Simulation summary

1. Sn₂KCl₅ (Fmmm, no. 69): DFT-PBE lattice constant a 11.47 Å, lattice constant b 11.47 Å, lattice constant c 14.43 Å
2. wurtzite beryllium telluride, Bi on the Te site, doped with 12.5% bismuth: DFT-PBEsol lattice constant a 3.937 Å, lattice constant c 6.612 Å, mean distance from the doped site to its 4 nearest neighbours 2.485 Å, change in volume per atom 0.517 %
3. PdTe2 (C2/m): DFT-PBEsol lattice constant a 6.996 Å, lattice constant b 4.042 Å, lattice constant c 5.066 Å, density 8.383 g/cm³, mean distance to the nearest neighbour 2.696 Å, mean distance from Pd to its 6 nearest neighbours 2.697 Å [measured: PdTe2 (CdI2 type, P-3m1): density 8.29 g/cm³ (polycrystal)]
4. MoGeSi (I4mm, no. 107): DFT-PBEsol lattice constant a 3.245 Å, lattice constant c 8.010 Å
5. CuTe₂Cl (P2₁/c, no. 14): PBE+D3(BJ) lattice constant a 8.201 Å, lattice constant b 4.796 Å, lattice constant c 11.98 Å, density 5.657 g/cm³, mean distance to the nearest neighbour 2.440 Å, β of the conventional cell 118.1 ° [measured: a = 8.207, b = 4.935, c = 15.279 Å (X-ray diffraction, on the paper's own axes)]
6. BiSrO₂Cl (Cmcm, no. 63), Se on the Cl site, doped with 16.7% selenium: DFT (r2SCAN) lattice constant a 5.723 Å, lattice constant b 12.56 Å, lattice constant c 5.622 Å, mean distance from the doped site to its 16 nearest neighbours 3.596 Å, change in volume per atom 0.799 %
7. Cu₃Fe (P4/mmm, no. 123): DFT-PBE lattice constant a 2.542 Å, lattice constant c 7.403 Å, density 8.553 g/cm³, mean distance to the nearest neighbour 2.542 Å, shortest distance between two atoms 2.542 Å
8. TiOCl (titanium(III) oxychloride) (Pmmn, no. 59): r2SCAN+D3(BJ) lattice constant a 3.246 Å, lattice constant b 3.997 Å, lattice constant c 7.427 Å, density 3.422 g/cm³, mean distance to the nearest neighbour 2.137 Å, mean spacing of the layers 7.427 Å [measured: a = 3.789 Å (orthorhombic layered, 293 K, powder x-ray diffraction, on the paper's own axes), density 3.14 g/cm³ (298 K)]
9. MgHgZn2S4 (P3m1), Sb substituting for S (next to 3 Hg and 1 Zn), 1 in 16: DFT-PBE lattice constant a 3.982 Å, lattice constant c 13.37 Å, mean distance from the doped site to its 4 nearest neighbours 2.673 Å, change in volume per atom 1.881 %
10. ordered Hf₀.₇₅Zr₀.₂₅S₁.₂₅Se₀.₇₅ (Cm, no. 8): r2SCAN+D3(BJ) lattice constant a 24.91 Å, lattice constant b 3.686 Å, lattice constant c 6.384 Å
11. MoTaAs₄ (P1, no. 1): DFT (r2SCAN) lattice constant a 3.383 Å, lattice constant b 4.912 Å, lattice constant c 7.015 Å, density 9.081 g/cm³, mean distance to the nearest neighbour 2.587 Å, mean distance from Ta to its 11 nearest neighbours 2.842 Å
12. GaScO₃ (C2/m, no. 12), N on the O site (next to 1 Ga and 2 Sc), doped with 8.33% nitrogen: DFT-PBEsol lattice constant a 12.76 Å, lattice constant b 3.175 Å, lattice constant c 5.987 Å, mean distance from the doped site to its 3 nearest neighbours 2.030 Å, change in volume per atom 1.011 %
13. Cu₅Ag₃O₄ (Cm, no. 8), Pb on the Cu site (site 1 of 4), doped with 10% lead: DFT-PBEsol lattice constant a 6.389 Å, lattice constant b 5.946 Å, lattice constant c 9.331 Å, mean distance from the doped site to its 2 nearest neighbours 2.344 Å, change in volume per atom 4.441 %
14. ordered Na₀.₅K₀.₅Cl (P4/mmm, no. 123), Se on the Cl site (next to 2 K and 4 Na), 1-in-16 replacement: DFT (r2SCAN) lattice constant a 4.261 Å, lattice constant c 6.043 Å, mean distance from the doped site to its 6 nearest neighbours 3.102 Å, change in volume per atom 1.232 %
15. Pt₂BaS₃ (P4₁2₁2, no. 92), Sr on the Ba site, 1-in-4 replacement: DFT-PBE lattice constant a 6.864 Å, lattice constant c 12.35 Å, mean distance from the doped site to its 8 nearest neighbours 3.412 Å, change in volume per atom -0.955 %
16. Al₃LuN₄ (P3m1, no. 156), Cd on the Al site (site 3 of 3), doped with 8.33% cadmium: DFT-PBEsol lattice constant a 3.266 Å, lattice constant c 10.51 Å, mean distance from the doped site to its 4 nearest neighbours 2.194 Å, change in volume per atom 2.567 %
17. Al₃Ga₂In₂Sb₇ (Cm, no. 8): DFT (r2SCAN) lattice constant a 7.684 Å, lattice constant b 4.437 Å, lattice constant c 25.53 Å
18. Ti₃Hf₂CN₄ (R-3m, no. 166), B on the N site (next to 3 Hf and 3 Ti), doped with 8.33% boron: DFT (r2SCAN) lattice constant a 3.123 Å, lattice constant c 37.85 Å, mean distance from the doped site to its 6 nearest neighbours 2.224 Å, change in volume per atom 1.162 %
19. TeSe (P3₂21, no. 154): PBE+D3(BJ) lattice constant a 4.169 Å, lattice constant c 11.13 Å
20. ordered Hf₀.₅Zr₀.₅O₂ (P-4m2, no. 115), Bi on the Zr site, 1-in-4 replacement: DFT-PBE lattice constant a 3.639 Å, lattice constant c 5.340 Å, mean distance from the doped site to its 4 nearest neighbours 2.220 Å, change in volume per atom 3.173 %
21. Nb (niobium metal), substitutional Ta, 1-in-32 replacement: DFT (LDA) lattice constant a 3.249 Å, mean distance from the doped site to its 8 nearest neighbours 2.824 Å, change in volume per atom 0.037 %
22. ZnS (zinc sulphide) (R3m, no. 160), Ag on the Zn site (site 3 of 4), 1-in-16 replacement: DFT-PBEsol lattice constant a 3.787 Å, lattice constant c 37.49 Å, mean distance from the doped site to its 4 nearest neighbours 2.436 Å, change in volume per atom 0.795 %
23. ordered Ge₀.₁Si₀.₉ (R3m, no. 160), P on the Ge site, 1-in-4 replacement: DFT-PBEsol lattice constant a 3.856 Å, lattice constant c 46.85 Å, mean distance from the doped site to its 4 nearest neighbours 2.337 Å, change in volume per atom -0.985 %
24. PtTiSe₂Te₂ (P-3m1, no. 164), Al on the Pt site, 1-in-4 replacement: r2SCAN+D3(BJ) lattice constant a 3.746 Å, lattice constant c 12.05 Å, mean distance from the doped site to its 6 nearest neighbours 2.700 Å, change in volume per atom 1.105 %
25. Zn₃S₂Se (Cm, no. 8): DFT-PBEsol lattice constant a 6.671 Å, lattice constant b 3.852 Å, lattice constant c 19.05 Å
26. sulvanite-type copper tantalum sulfide (P-43m, no. 215): DFT-PBEsol lattice constant a 5.415 Å [measured: a = 5.514 Å (powder)]
27. SnSSe (C2/m, no. 12): PBE+D3(BJ) lattice constant a 13.48 Å, lattice constant b 3.757 Å, lattice constant c 6.489 Å, density 5.255 g/cm³, mean distance to the nearest neighbour 2.636 Å, β of the conventional cell 117.9 °
28. In2BPAs2 (I-4m2), Ge substituting for B, 1 in 5: DFT-PBE lattice constant a 4.000 Å, lattice constant c 17.62 Å, mean distance from the doped site to its 4 nearest neighbours 2.680 Å, change in volume per atom 3.678 %
29. cubic Ag2O (Pn-3m): DFT-PBE lattice constant a 4.812 Å, density 6.906 g/cm³, mean distance to the nearest neighbour 2.084 Å, mean distance from O to its 4 nearest neighbours 2.084 Å [measured: a = 4.72 Å (cubic, 298 K), density 7.1 g/cm³ (293 to 298 K)]
30. ordered Hf₀.₂₅Ti₀.₇₅N (P4/mmm, no. 123), C on the N site (next to 6 Ti), doped with 6.25% carbon: DFT-PBE lattice constant a 3.074 Å, lattice constant c 8.691 Å, mean distance from the doped site to its 6 nearest neighbours 2.115 Å, change in volume per atom 0.303 %
31. ordered Ga₀.₄Al₀.₆As₀.₆Sb₀.₄ (Cm, no. 8): DFT-PBE lattice constant a 21.85 Å, lattice constant b 4.206 Å, lattice constant c 5.913 Å, density 4.370 g/cm³, mean distance to the nearest neighbour 2.521 Å, β of the conventional cell 105.6 °
32. SbTe2I (Pmma): DFT (r2SCAN) lattice constant a 11.75 Å, lattice constant b 4.348 Å, lattice constant c 5.827 Å